With SevenNet-0 (machine-learned potential), we obtain for As₂Ca₃P (P6̄2m, No. 189) a Hill shear modulus of 20.31 GPa, a VRH Young's modulus of 53.42 GPa, a stiffness matrix element C11 of 77.29 GPa, a stiffness matrix element C12 of 36.53 GPa, a stiffness matrix element C13 of 32.98 GPa and a stiffness matrix element C33 of 74.45 GPa.
Calculations on CsKNa2Se2 (P4mm) with GGA-PBEsol yield a volume of 30.7 Å³ per atom.
With r²SCAN, we obtain for AgGaZr₄ (I422, No. 97) (-2.4% uniaxial strain along [100]) a volume of 20.7 Å³ per atom.
With HSE, we obtain for In₂Se (P3̄m1, No. 164) (-0.5% biaxial strain in the (11-20) plane) (remark: without LO-TO splitting) a top zone-centre optical mode of 119 1/cm.
With GGA-PBEsol, we obtain for Mo₅Ta (Cmmm, No. 65) (at 10 GPa) a near-Fermi-level density of states (DOS, window half-width ≈ 0.2 eV) of 0.495 states/eV per atom.
When unstrained Bi4O7 (P-1) is measured, the band gap is 1.89 eV (optical gap quoted from earlier work). Calculations on Bi4O7 (P-1) (-1% biaxial strain in the (001) plane) with BEEF-vdW yield a calculated energy gap of 1.27 eV.
With r2SCAN+rVV10, we obtain for fluorite-type NiSi₂ a calculated energy gap of 0.00 eV.
With r²SCAN, we obtain for TaTiW₂ (Pm, No. 6) a volume of 16.5 Å³ per atom.